Simulation summary

Formula	Symmetry	System	Functional	Volume [Å³ per atom]	observed
SnPS3	P21/c	-0.75% biaxial strain in the (001) plane	PET-OMat-S (machine-learned potential)	24.1	unstrained SnPS3 (P21/c): volume 22.66 Å³/atom (diffraction)
CuPdLa4O8	C2/m	-	GGA-PBE	15.5	-
Cu3Ni4Co3	P3m1	-2% biaxial strain parallel to (0001)	PET-OMat-S (machine-learned potential)	10.8	-
Mo4TaTi	P2/m	+0.75% biaxial strain parallel to (001)	r²SCAN	16.2	-